We ran DFT (LDA) on cubic AlGe2TaO6 [#225] (pressure: 2 GPa) and found that its lattice constant a is 7.577 Å, its density is 6.857 g/cm³, its mean distance to the nearest neighbour is 2.020 Å, its shortest distance from Ge to its first shell of neighbours is 2.680 Å, its longest distance from Ge to its first shell of neighbours is 2.680 Å and its change in volume is -0.931 %.
When CdZn2Te3 [P3m1] is calculated with DFT-PBE, the electron effective mass is 0.07 m_e.
When GaSb is calculated with PBE+D3(BJ) (remark: without LO-TO splitting), the highest zone-center phonon is 225 cm-1. Experiment gives it a highest zone-centre phonon of 225.6 cm⁻¹ (zinc blende, Raman scattering).
When orthorhombic TaZrGe2 [#47] is calculated with DFT (LDA) (remark: doubtful: it includes the strain energy of another functional's geometry), the formation energy is -0.36 eV/atom.